Simulation summary

According to AM05, GaLuO3 (Imm2) has an electron effective mass of 0.30 m_0. Experiment gives unstrained MgS (B1, Fm-3m) a refractive index of 2.271 (at 589 nm). Experiment gives unstrained MgS (rock salt, Fm-3m) an electronic permittivity of 5.1. According to GGA-PBEsol, rock-salt magnesium monosulfide (No. 225) (-0.5% [001] uniaxial strain) has a lowest zone-centre optic mode frequency (negative when imaginary) of 241.0 1/cm, a mean clamped-ion dielectric constant of 5.479, a long-wavelength index of refraction (isotropic average) of 2.341 and a double refraction (ne − no) of -0.002. According to GGA-PBEsol, Li2CdSnGa2 (No. 160) has a DOS within ~0.2 eV of EF of 0.355 states/eV per atom. At the PBE+D3(BJ) level, Mo3ReS8 (Pmm2) (-0.5% uniaxial strain along [001]) shows a calculated energy band gap of 0.0 eV. According to r²SCAN, a sheet of ordered Ta0.75Nb0.25S2 has an E_vac − EF of 6.1 eV. According to GGA-PBEsol, GaAl5Sb3As3 (No. 6) (+1% [001] uniaxial strain) has a calculated minimum direct energy gap of 0.473 eV. At the HSE06@PBE level, a sheet of Ga3P3H2 (remark: doubtful) shows an electron affinity (EA) of 1.7 eV. At the MACE-MPA-0 (machine-learned potential) level, CaSnZr2O6 (No. 123) (remark: without LO-TO splitting) shows a highest phonon wavenumber at q = 0 (without LO–TO splitting) of 771 1/cm. According to GGA-PBE, CaZn3O4 (No. 38) (remark: doubtful) has a mean clamped-ion dielectric constant of 4.345 and a long-wavelength index of refraction (isotropic average) of 2.084. According to GGA-PBEsol, GeHf2N4 (No. 6) has a calculated minimum direct energy gap of 1.575 eV. According to GGA-PBEsol, TaWN2 (No. 25) (biaxially strained by +1% in the (010) plane) has a distance from W to its farthest first-shell neighbor of 2.218 Å and an ε⊥ (normal to the (010) plane) of -0.559 %. At the GGA-PBE level, CoNiSi4 (No. 166) (+1.5% [0001] uniaxial strain) shows a DOS within ~0.2 eV of EF of 0.198 states/eV per atom, an elastic strain energy of 2.303 meV per atom and a σ (uniaxial, tension positive) of 3.788 GPa. Experiment gives unstrained CuI (P63mc) a volume of 28.51 Å³/atom (diffraction). At the GGA-PBE level, wurtzite copper monoiodide (+1% [0001] uniaxial strain) shows an atomic volume of 28 A^3/atom. At the SevenNet-l3i5 (machine-learned potential) level, In2PN (No. 160) (remark: without LO-TO splitting) shows a highest phonon wavenumber at q = 0 (without LO–TO splitting) of 423 1/cm. According to GGA-PBE, Co2Al13Cd (No. 38) (biaxially strained by -1% in the (001) plane) has a unit cell dimension a of 8.463 Å, a b-axis lattice constant of 5.229 Å, a c-axis length of 11.89 Å, a calculated density of 3.667 g/cm3, an average nearest-neighbor distance ⟨dNN⟩ of 2.537 Å and a shortest Co nearest-neighbour distance of 2.438 Å. At the SevenNet-l3i5 (machine-learned potential) level, In2GaAlSe6 (R3) (+1.5% uniaxial strain along [0001]) shows an elastic strain energy of 1.192 meV per atom and a σ (uniaxial, tension positive) of 1.057 GPa. At the GGA-PBEsol level, barium triselenide (No. 113) (+1.5% [100] uniaxial strain) shows an elastic strain energy of 0.654 meV per atom and a σ (uniaxial, tension positive) of 0.528 GPa. According to HSE06@PBE, ordered Sn0.25Ge0.5Si0.25O2 (No. 47) (+2% [010] uniaxial strain) has a calculated minimum direct energy gap of 2.848 eV. According to DFT-LDA, Se2SiO6 (No. 14) (remark: doubtful) has an electron effective mass of 1.15 m_0. At the MS2 level, ordered ReS0.5SeTe0.5 (No. 156) shows a DOS within ~0.2 eV of EF of 0.699 states/eV per atom, an electron spin polarization in an energy window around EF of 25.28 % and a max. atomic spin moment ms of 0.401 μB. In the lab, TlS (I4/mcm) at ambient pressure shows a volume of 25.76 Å³/atom (diffraction). At the DFT-LDA level, tetragonal TlS (I4/mcm) (at 2 GPa) shows an atomic volume of 23 A^3/atom. When ZnO (zincite, P63mc) is measured, the bulk modulus is 143.5 GPa (single crystal, 298 K, adiabatic). According to PBE+D3(BJ), ZnO (F-43m) has a bulk elastic modulus of 137 GPa. According to r²SCAN, ordered Ge0.25Si0.75 (No. 10) (biaxially strained by -2.4% in the (100) plane) has an atomic volume of 20 A^3/atom. According to PET-OMat-S (machine-learned potential), Zr3MoN4 (Cmmm) has an E_f of -1.4 eV/atom. According to PET-MAD-S 1.6 (machine-learned potential), alpha-dilithium oxide has a lowest zone-centre optic mode frequency (negative when imaginary) of 465.2 1/cm. According to LAK, TiNbO4 (No. 88) (remark: doubtful: it includes the strain energy of another functional's geometry) has an E_f of -2.9 eV/atom. At the GGA-PBEsol level, SrCaFeBiO6 (No. 216) (remark: not the ground state) shows a magnetic moment of 0.3 μ_B/atom. According to GGA-PBE, ZrTi3NbN5 (I4mm) has a unit cell dimension a of 3.093 Å, a c-axis length of 21.78 Å, a calculated density of 6.340 g/cm3, an average nearest-neighbor distance ⟨dNN⟩ of 2.118 Å, a shortest Ti nearest-neighbour distance of 2.059 Å and a distance from Ti to its farthest first-shell neighbor of 2.236 Å. According to GGA-PBEsol, VTi3Si4 (No. 47) ((001) plane strained biaxially by +1%, remaining dimensions unchanged) has an average nearest-neighbor distance ⟨dNN⟩ of 2.567 Å, a shortest V nearest-neighbour distance of 2.550 Å and a distance from V to its farthest first-shell neighbor of 2.808 Å. According to GGA-PBE, iron monoboride (No. 62) (without spin polarization) has a DOS within ~0.2 eV of EF of 1.272 states/eV per atom. At the GGA-PBEsol level, vanadium(II) oxide (No. 221) (at the lattice parameters of NbO) shows a magnetic moment of 0.1 μ_B/atom. At the PET-MAD-S 1.6 (machine-learned potential) level, ordered Cd0.5Hg0.5S (No. 160) shows an atomic volume of 26 A^3/atom.